When TlCdSbCl6(11-20) [P312, No. 149] (3.4 Å thick film) is calculated with HSE06, the theoretical lowest direct band-gap energy E_dir is 3.238 eV.
We ran vdW-DF-C09 on Sn5HgSe6 [C2/m, No. 12] (remark: doubtful: it includes the strain energy of another functional's geometry) and found that its formation enthalpy is -0.47 eV atom⁻¹.
When beryllium incorporated on the oxygen sublattice (BeO) in cubic magnesium peroxide (with 12.5% beryllium) is calculated with TASK, the theoretical widest band gap in the vicinity of the Fermi level is 3.178 eV and the theoretical gap between the highest occupied and lowest unoccupied levels is 3.178 eV. Experiment gives MgO2 (Pa-3) an optical gap of 4.41 eV (nanostructure, UV-Vis absorption).
We ran PBEsol on CsCuTiSe3 [P21/m] and found that its polycrystalline transverse sound velocity is 1.900 km/s and its θD^el is 215.5 K.
When MgZrSn [P4/nmm, No. 129] is calculated with HSE12, the theoretical bandgap is 0.00 eV.
We ran r2SCAN on a neutral scandium antisite on the indium site (ScIn) in ScPd2In2 [P-3m1, No. 164] (pure-element reservoirs, 30-atom supercell) and found that its ΔEf is -0.16 eV.
When ordered Ga0.8Al0.2As [Cm, No. 8] is calculated with MACE-MPA-0 (machine-learned potential), the θD^el is 307.4 K.
We ran PBEsol on Ca2Pt3Sn [R-3m, No. 166] and found that its a-axis length is 5.609 Å and its unit cell dimension c is 12.90 Å.
When Ti3VC2P2 [P3m1] is calculated with PBEsol, the density of states N(E) averaged over approximately EF ± 0.4 eV is 0.458 states/eV per atom.
We ran SOGGA on a neutral missing silver atom (VAg) in Ag6TeO8 [R-3, No. 148] (30 atoms per supercell) and found that its density of states N(E) averaged over approximately EF ± 0.4 eV is 0.382 states/eV per atom.
When the (100) surface of HfFeP [Pnma] (12.4 Å film) is calculated with HSE06, the density of states N(E) averaged over approximately EF ± 0.2 eV is 0.506 states/eV per atom.
When YScCu2O4(11-20) [P-3m1, No. 164] (5.0 Å thick film) is calculated with HSE06, the ionization energy is 4.75 eV.
We ran r²SCAN+rVV10 on B2 NiMn [Pm-3m] and found that its total magnetization of the cell is 76.01 Bohr magnetons and its maximum local spin moment is 3.834 Bohr magnetons.
We ran PBEsol on K4Bi3SbS4Se4 [Cm, No. 8] and found that its theoretical bandgap is 0.94 eV.
We ran rVV10 on TaTi2Sn2Se10 [C2/m, No. 12] and found that its theoretical bandgap is 0.00 eV.
When Rh7Ni2(10-10) [P-31m, No. 162] (7.9 Å thick film) is calculated with vdW-DF-C09 (remark: doubtful: it includes the strain energy of another functional's geometry), the surface energy γ is 2.96 J m-2.
We ran r²SCAN+rVV10 on lutetium incorporated on the strontium sublattice (LuSr) in Sr2AuBiO6 [C2/m, No. 12] (1-in-10 replacement) and found that its ΔE_sub is -1.10 eV.
When the (010) surface of Mg2ZnSi [Amm2] (9.7 Å film) is calculated with PET-OMAD-S (machine-learned potential), the surface energy γ is 0.89 J m-2.
We ran PBEsol+SOC on rocksalt indium phosphide [Fm-3m, No. 225] and found that its density of states N(E) averaged over approximately EF ± 0.4 eV is 0.491 states/eV per atom.
We ran HSE06 on AgCu2Cl4 [P-42m] and found that its density of states N(E) averaged over approximately EF ± 0.4 eV is 0.236 states/eV per atom, its degree of spin polarisation around EF is -99.98 % and its maximum local spin moment is 0.362 Bohr magnetons.
We ran optB88-vdW on K2PdS2(100) [Immm, No. 71] (5.4 Å thick film) (remark: doubtful: it includes the strain energy of another functional's geometry) and found that its surface energy γ is 0.99 J m-2.
When Y3NiSn5 [P-62m] is calculated with PBEsol, the formation enthalpy is -0.63 eV atom⁻¹.
When ScZr3In3(0001) [P6_3/m, No. 176] (9.8 Å thick film) is calculated with PBEsol, the electron work function is 4.06 eV.
We ran HSE12s on Rh5Pd(110) [P4/mmm, No. 123] (7.6 Å thick film) and found that its density of states N(E) averaged over approximately EF ± 0.2 eV is 1.280 states/eV per atom.